Formula & Space group & Case & observed & Theory & Result \\
\hline
tetragonal Cd₄SSb₂ & I4/mmm & - & - & r²SCAN & lattice parameter along the a axis 5.264 Å; unit-cell parameter c 14.04 Å; ρ 6.190 g/cm3; mean nearest-neighbour distance 2.624 Å \\
monoclinic C₂H₅N₃O₃ & Cc & P = 1 GPa & C2H5N3O3 (Cc): a = 9.397, b = 3.673, c = 12.751 Å (single crystal, 77 K, single-crystal X-ray diffraction, on the paper's own axes) & r2SCAN+D3(BJ) & lattice parameter along the a axis 9.346 Å; lattice parameter b 3.451 Å; unit-cell parameter c 12.54 Å; ρ 1.967 g/cm3; mean nearest-neighbour distance 1.087 Å; minimum distance from O to its nearest neighbors 1.021 Å \\
monoclinic Ga₅MgPt₄ & Cm & uniaxial strain ∥ [001]: -1% & - & r²SCAN & lattice parameter along the a axis 12.93 Å; lattice parameter b 4.240 Å; unit-cell parameter c 7.243 Å; ρ 11.62 g/cm3; mean nearest-neighbour distance 2.553 Å; minimum distance from Pt to its nearest neighbors 2.508 Å \\
Mg2Cu3Si-type Co₃GeMn₂ & - & - & a = 4.803, c = 7.739 Å (X-ray diffraction) & r²SCAN & lattice parameter along the a axis 4.769 Å; unit-cell parameter c 7.793 Å; ρ 7.773 g/cm3; mean nearest-neighbour distance 2.468 Å \\